DFT results

Zn2LaBiO6 [R-3], +3.6% shear strain between [11-20] and [1-100] | PBEsol | m_e* 0.46 mₑ
ordered In₀.₁₂₅Ga₀.₆₂₅Al₀.₂₅As [C2], under 1.5 GPa pressure | r2SCAN | m_e* 0.09 mₑ
AuBr₄Cl₂Cs₂Cu [I4/mmm] | HSE06 | m_e* 0.58 mₑ
xenon (Xe) [P6₃/mmc], under 6 GPa pressure | r2SCAN+D3(BJ) (remark: doubtful) | m_e* 0.50 mₑ
SrCuSeF [P4/nmm], on the lattice of SrCuSF | HSE06 | m_e* 0.31 mₑ
β-oxygen [R3̄m], under biaxial strain of -1% in the (0001) plane | HSEsol | m_e* 2.60 mₑ
C₇H₆As₂ [P2₁] | LDA | m_e* 1.51 mₑ
BaCs₂F₄ [I4/mmm] | PBEsol | m_e* 0.48 mₑ
GeHfO3 [Pm-3m], at 6 GPa | TASK | m_e* 0.32 mₑ
C₆H₁₁NO₂ [P1̄] | r2SCAN+D3(BJ) | m_e* 2.40 mₑ
C₁₄H₂₂CuN₄ [P1̄] | SOGGA11 (remark: doubtful) | m_e* 8.52 mₑ
2H-zinc sulphide | TASK | m_e* 0.24 mₑ; vs measured: electron mass 0.28 m_e (experimental value quoted from Madelung's 1992 compilation)
C₁₀H₅ClO₃ [P1̄], under 6 GPa pressure | HSE06+D3(BJ) | m_e* 2.29 mₑ
AlBiO3 [P-3m1] | rSCAN | m_e* 0.40 mₑ
C₁₄H₁₂Br₄ [P1̄] | LDA | m_e* 1.17 mₑ
Pb₃S₄Zn [Pmn2₁] | PBEsol | m_e* 0.32 mₑ
Al₅As₃NP [Imm2] | TASK (remark: doubtful) | m_e* 0.52 mₑ
BaCuCrF6 [C2] | r2SCAN (remark: doubtful) | m_e* 4.76 mₑ
BaCoH₆Li [F4̄3m] | r2SCAN | m_e* 0.96 mₑ
C₈H₁₀N₂ [P2₁/c] | HSE06+D3(BJ) | m_e* 1.47 mₑ
Cl₄Sb₄Se₃Te [P3m1], under biaxial strain of -1.6% in the (0001) plane | TASK | m_e* 0.30 mₑ
CB4Cl6O [R3m], +3% shear strain between [0001] and [11-20] | rev-vdW-DF2 (remark: doubtful: the result may have an error that comes from the set-up or the analysis) | m_e* 3.07 mₑ
C₂₂H₂₄S₂ [P1̄], under 1.5 GPa pressure | optB88-vdW (remark: doubtful) | m_e* 4.64 mₑ
CuCN [P6mm], +1.2% biaxial strain in the (11-20) plane | SCAN+rVV10 (remark: doubtful) | m_e* 0.31 mₑ
K3NaNb4O12 [Im-3m], -1.2% biaxial strain in the (111) plane | r2SCAN (remark: doubtful: the result may have an error that comes from the set-up or the analysis) | m_e* 0.42 mₑ
Al₄As₄BP [Imm2], in the Ga₄BPAs₄ lattice | PBEsol | m_e* 0.34 mₑ
PbSO3 [P21/m], +2.4% shear strain between [010] and [100] | PBEsol | m_e* 0.70 mₑ
Al₃As₄In₄P₃ [R3m], under 6 GPa pressure | PBEsol | m_e* 0.36 mₑ
SrCu2SiS4 [P-42c], at 6 GPa | PBEsol (remark: doubtful) | m_e* 0.30 mₑ
zinc titanium nitride (ZnTiN₂) [I4̄2d] | r2SCAN | m_e* 0.73 mₑ
C₁₂H₈AgN₅O₃ [C2], under 2 GPa pressure | r2SCAN+D3(BJ) | m_e* 1.99 mₑ
C6H2Cl2N2O [P212121] | r2SCAN+rVV10 | m_e* 4.40 mₑ